DFT results

With r²SCAN+U, we obtain for the barium dysprosium cobalt oxide BaDy₂CoO₅ (Immm) a G of 72 GPa and a Young's modulus of elasticity of 185 GPa.
Calculations on GaSiP (R3m) with DFT (r2SCAN) yield an enthalpy of formation of -0.32 eV per atom.
Calculations on manganese orthotitanate (P4₃22) with Meep, on r²SCAN with the gap of HSE06 yield an extinction ratio of the wire-grid polariser at a wavelength of 248 nm of 14.4 dB and a wire grid polarizer transmission (248 nm) of 59 %.
With DFT (r2SCAN), we obtain for intermetallic ScPd₂Al₃ (P6/mmm) a cell volume per atom of 16.6 Å3/atom.
Calculations on the (010) surface of La2Pt4Ga3 (Cmce) with DFT (r2SCAN) yield a specific surface energy of 1.10 J/m^2.
With DFT (r2SCAN), we obtain for WSi (Cmcm) a crystallographic density Dx of 12.48 g/cm^3, a decomposition energy (negative if stable) of 194 meV/atom, an energy of cohesion of 6.36 eV per atom and a Fermi-level density of states of 0.34 per eV per atom.
Calculations on the zinc vanadium oxide Zn₂V₄O₉ (P-1) with r²SCAN+U yield an incompressibility of 203 GPa.
Calculations on the calcium bismuth nitride Ca₃BiN (P6₃/mmc) with r²SCAN+rVV10 yield a cell volume per atom of 23.7 Å3/atom. As measured, Ca3BiN (Pm-3m) has a volume of 23.36 Å³/atom (diffraction).
With DFT (r2SCAN), we obtain for Hf₂AlC MAX phase (P6₃/mmc) a highest Γ-point phonon frequency without LO–TO splitting of 601 cm⁻¹.
Calculations on intermetallic Ba₃Sn₂ (P4/mbm) with DFT (r2SCAN) yield a cell volume per atom of 43.2 Å3/atom.
Calculations on SmSc(BO₃)₂ (R-3) with hybrid DFT (HSE06) (remark: 4f levels left out) yield a calculated Eg^dir of 6.52 eV and a calculated Eg (with SOC) of 6.52 eV.
With HSE06 with spin-orbit coupling where it matters, at 300 K, we obtain for the silver zinc gallium sulfide AgZn₃GaS₅ (P1) a conduction-band DOS effective mass from HSE06 of 0.21 m_0.
With r²SCAN+rVV10, we obtain for SrZn(OH)₄·H₂O (P-1) an incompressibility of 38 GPa.
With r²SCAN+rVV10, we obtain for the scandium indium telluride ScInTe₃ (R3c) a G of 19 GPa and a Young's modulus of elasticity of 52 GPa.
Calculations on the hafnium tantalum carbide HfTa₃C₂ (P3m1) with DFT (r2SCAN) yield a magnetic moment of 0.00 μ_B/atom.
With AMSET without the carriers' screening of phonons (r²SCAN's bands fitted to HSE06's, with spin-orbit coupling), we obtain for ordered Mg₀.₅Hg₀.₅Se (I-42d) (temperature: 300, bands: hse06, carriers: holes, doping: 19) a p-type carrier mobility at room temperature computed with AMSET of 9 cm²/(V s), a μh (AMSET, 300 K, second-best axis) of 9 cm²/(V s), a ratio of POP to total scattering rate for holes in the pristine crystal at room temperature of 97 %, an inverse hole lifetime due to polar phonons in the impurity-free crystal at room temperature of 184.4 per ps, a μp from AMSET at room temperature and 10¹⁹ holes/cm³ of 9 cm²/(V s) and an AMSET-predicted p-type electrical conductivity at a carrier density of 10¹⁹ cm⁻³ and T = 300 K of 14 S/cm.